- La$_{6}$SnSe$_{5}$ (C2/m): r2SCAN+rVV10 ε′(633 nm) 1.8, absorptive part ε$_{2}$ of the complex permittivity for 633 nm light 7.0
- HfZr$_{8}$ (I4/mmm): r2SCAN R at λ = 450 nm 51 %, R at λ = 550 nm 53 %, R at λ = 633 nm 58 %, R at λ = 650 nm 59 %
- CsTlMnBr4 (P21/m): r2SCAN+U+rVV10 formation energy per atom -1.40 eV per atom
- MgPd$_{5}$Ga$_{2}$ (I4/mmm): r2SCAN calculated bandgap 0.00 eV
- Mg$_{6}$PtZn$_{5}$ (P2/m): r2SCAN mean Bader charge on magnesium atoms 1.56 e, mean Bader charge on platinum atoms -2.78 e, mean Bader charge on zinc atoms -1.31 e
- Nb$_{3}$WSe$_{2}$S$_{6}$ (Imm2): r2SCAN+rVV10 B$_{0}$ 51 GPa
- rock-salt RbCl (Fm-3m): r2SCAN+rVV10 atomic volume 35.1 A^3/atom; vs experiment: volume 35.63 Å³/atom (diffraction)
- Hf$_{4}$In$_{2}$CN (P-3m1): r2SCAN N(E$_{F}$) with SOC 0.39 per eV per atom